| Crystal | Space group | System | Functional | Remark | Top optical phonon [cm⁻¹] | lab value |
|---|---|---|---|---|---|---|
| AlB3N4 | Imm2 | at 1.5 GPa | PET-MAD-S 1.6+D3(BJ) (machine-learned potential) | without LO-TO splitting | 1551 | - |
| Na2TaNbO6 | P4/mmm | - | PBE | without LO-TO splitting | 856 | - |
| SiGe | P-3m1 | - | PBE | without LO-TO splitting | 471 | Si0.5Ge0.5 (diamond-type random alloy, Fd-3m): highest zone-centre phonon 490 cm⁻¹ (film, 300 K, Raman scattering) |
| ZnGa2GeO6 | I4/m, #87 | - | MACE-MPA-0 (machine-learned potential) | without LO-TO splitting | 1108 | - |
| MgCdS2 | R3m, #160 | biaxially strained by +2% in the (0001) plane, cell otherwise fixed | RPBE | without LO-TO splitting | 301 | - |
| Ag2PdO2 | Immm, #71 | external pressure of 8 GPa | PBE | without LO-TO splitting | 471 | - |
| InAl3O6 | Cm, #8 | - | MACE-MPA-0+D3(BJ) (machine-learned potential) | without LO-TO splitting | 866 | - |
| Ru7Ir3 | P-6m2, #187 | - | SevenNet-0 (machine-learned potential) | without LO-TO splitting | 233 | - |
| AgAsS2 | R-3m, #166 | - | PBE+D3(BJ) | without LO-TO splitting | 269 | - |
| hafnium(IV) silicate | F-43m, #216 | (111)-plane biaxial strain: -1% | PBE | without LO-TO splitting | 1069 | unstrained HfSiO4 (I41/amd): highest zone-centre phonon 1018 cm⁻¹ (Raman spectroscopy) |
| AlGa3N4 | P3m1 | -0.75% uniaxial strain along [11-20] | r2SCAN | without LO-TO splitting | 781 | - |
| TaRhCo2 | P4/mmm, #123 | - | revPBE | without LO-TO splitting | 242 | - |